Calculated properties

At the GGA-PBE level, NpRhSn in P-62m, No. 189 shows a volume per atom of 21.4 A^3/atom.
At the r²SCAN+rVV10 level, Br5Cu4Tl in P-4m2, No. 115 shows a volume per atom of 23.8 A^3/atom.
At the GGA-PBE level, KPrTe4 in P4/nbm, No. 125 shows a volume per atom of 36.6 A^3/atom. As measured, it has a volume of 34.89 Å³/atom (diffraction).
According to r²SCAN, CoNi3O8PZn in Cm, No. 8 has a volume per atom of 9.8 A^3/atom.
At the r²SCAN level, KRhZn4 in P4/mmm shows a volume per atom of 23.2 A^3/atom.
According to GGA-PBE, STa2 in P4/nmm, No. 129 has a volume per atom of 17.8 A^3/atom. Experiment gives STa2 (Pbcm) a volume of 17.35 Å³/atom (diffraction).
At the r²SCAN+U level, VP2O7 in C2/c shows a volume per atom of 12.1 A^3/atom. Experimentally, it has a volume of 12.21 Å³/atom (diffraction).
At the r²SCAN+D4 level, NO2I in Pmmn shows a volume per atom of 22.1 A^3/atom.
At the r²SCAN level, N6ThW2Y in Imm2, No. 44 shows a volume per atom of 12.2 A^3/atom.
According to LAK, CaLiP in P63/mmc, No. 194 has a volume per atom of 19.3 A^3/atom.
At the GGA-PBE level, vacancy-ordered double perovskite Br6K2Pt shows a volume per atom of 32.9 A^3/atom. Measurements on it find a volume of 30.80 Å³/atom (diffraction).
According to r²SCAN+D3, AuClHgS in Pbcm, No. 57 has a volume per atom of 25.3 A^3/atom.
At the r²SCAN+U level, ClFeLiO4W in P21/m, No. 11 shows a volume per atom of 15.6 A^3/atom.
At the r²SCAN level, BaGe4K2 in R3m, No. 160 shows a volume per atom of 33.1 A^3/atom.
At the r²SCAN+rVV10 level, Ag3I5 in R-3m shows a volume per atom of 33.1 A^3/atom.
At the r²SCAN+U level, F4Fe2Te in I4/mmm, No. 139 shows a volume per atom of 23.9 A^3/atom.